Computed values

DFT (r2SCAN) run on Ag2CuIn (P4/mmm), at 16 GPa finished: density of electronic states g(E) within roughly 0.2 eV on either side of the Fermi level = 0.252 states/eV per atom
PET-OMat-S (machine-learned potential) run on W4AlN5 (I4/m, tetragonal), pressurized to 3 GPa finished: volume = 9.9 Å^3/atom
PET-OMat-S (machine-learned potential) run on Y3NiAlS7 (P6_3, hexagonal), -1% biaxial strain parallel to (0001) (remark: not the ground state) finished: volume = 20.1 Å^3/atom
GFN1-xTB (tight binding) run on GeSi5 (Imm2, orthorhombic) finished: directionally averaged hole effective mass (harmonic mean) = 0.273 m_0
DFT-PBEsol run on ZrCd2 (Fd-3m, cubic), in the ZrZn2 lattice finished: mean NN distance = 2.724 Å, mean bond length between the Cd site and its 6 nearest neighbours = 2.576 Å
rev-vdW-DF2 run on iron monotelluride (Cmme, orthorhombic), +2.4% biaxial strain parallel to (001) finished: length of lattice vector a = 5.310 Å, lattice constant b = 5.492 Å, cell parameter along the c axis = 6.171 Å, theoretical density = 6.771 g/cm^3, mean NN distance = 2.539 Å, shortest bond length from Te to its first coordination sphere = 2.539 Å; vs experiment: unstrained FeTe (P4/nmm): density = 6.8 g/cm³
PET-OMat-S (machine-learned potential) run on In2AlP3 (I-4m2), on the lattice of In2AlAs3 (remark: without LO-TO splitting) finished: highest Γ-point phonon frequency = 354 cm-1
rigid-ion Morse (force field) run on Ruddlesden-Popper strontium orthotitanate, -1% biaxial strain parallel to (110) finished: volume = 13.6 Å^3/atom; vs experiment: unstrained Sr2TiO4 (I4/mmm): volume = 13.58 Å³/atom (diffraction)
GW (G0W0@PBE) run on BaTiO3 (Amm2) finished: theoretical E_gap = 3.72 eV; vs experiment: BaTiO3 (tetragonal, P4mm): band gap = 3.3 eV
CHGNet 0.3.0 (machine-learned potential) run on ZrOHCl (Pmm2, orthorhombic), +0.8% biaxial strain parallel to (001) (remark: doubtful: it relaxed to a cell whose proportions differ from the given one's by over 8%) finished: volume = 14.1 Å^3/atom
MACE-MPA-0 (machine-learned potential) run on gamma-germanium(IV) nitride (Fd-3m, cubic) finished: formation energy = 0.02 eV atom⁻¹; vs experiment: Ge3N4 (phase not stated): formation enthalpy = -65.3 kJ/mol (298 K)
PET-MAD-S 1.6 (machine-learned potential) run on Mg5Cd2O7 (I4/mmm, tetragonal), +3% biaxial (001) strain at constant perpendicular cell length finished: strain energy = 19.61 meV/atom, direction-averaged in-plane stress σip (positive for tension) = 8.930 GPa